{"formula": "tetragonal ordered Ge0.25Si0.75", "sg": "P-4m2", "case": "(100)-plane biaxial strain: +2.4%", "xc": "PET-OMAD-S (machine-learned potential)", "remark": "without LO-TO splitting", "highest zone-center phonon frequency [cm-1]": 469, "experimental value": "Ge0.25Si0.75 (diamond-type random alloy, Fd-3m): highest zone-centre phonon = 502 cm⁻¹ (film, 300 K, Raman scattering)"}
{"formula": "monoclinic ordered SiS0.5Se1.5", "sg": "C2", "xc": "WC", "calculated smallest direct gap [eV]": 2.524}
{"formula": "tetragonal Sr2PbTiO6", "sg": "P4/mmm", "xc": "DFT-PBE", "elastic constant C33 [GPa]": 251.4, "elastic constant C44 [GPa]": 65.49, "Poisson's ratio (Hill average)": 0.261, "longitudinal speed of sound in a polycrystal [km/s]": 6.121, "transverse speed of sound in a polycrystal [km/s]": 3.481, "elastic Debye temperature [K]": 478.2}
{"formula": "hexagonal ordered W0.5Mo0.5Co3", "sg": "P-6m2", "xc": "DFT-PBE", "remark": "doubtful: it includes the strain energy of another functional's geometry", "formation energy [eV/atom]": -0.03}
{"formula": "NaOH", "sg": "P4/nmm", "xc": "DFT-HSE06", "calculated band gap [eV]": 4.55}
{"formula": "monoclinic ScGaO3", "sg": "C2/m", "xc": "rSCAN", "calculated band gap [eV]": 4.55}
{"formula": "rhombohedral Si7C3", "sg": "R3m", "case": "(0001)-plane biaxial strain: +1.5%", "xc": "DFT-PBE", "remark": "doubtful", "energy relative to the unstrained cell [meV/atom]": 3.413}
{"formula": "rhombohedral W2CSi", "sg": "R-3m", "case": "pressure: 1.5 GPa", "xc": "DFT-r2SCAN", "volume [Å³/atom]": 12.5}
{"formula": "tetragonal Ca2Co2SiO7", "sg": "P-421m", "xc": "PBE+U", "net magnetic moment [μB/atom]": 0.00}
{"formula": "tetragonal La2FeAlO6", "sg": "P4/mmm", "xc": "DFT-PBE", "remark": "doubtful: the run may have ended in a false, metastable or unconverged electronic or spin state", "formation energy [eV/atom]": -2.79}
{"formula": "alpha-Ga4GeO8", "case": "pressure: 6 GPa", "xc": "DFT-PBE", "volume [Å³/atom]": 10.9, "experimental value": "Ga4GeO8 (C2/m) at ambient pressure: volume = 10.84 Å³/atom (diffraction)"}
{"formula": "monoclinic ordered YSc0.5Al0.5N2", "sg": "P2/m", "case": "pressure: 4 GPa", "xc": "DFT-PBEsol", "volume [Å³/atom]": 11.8}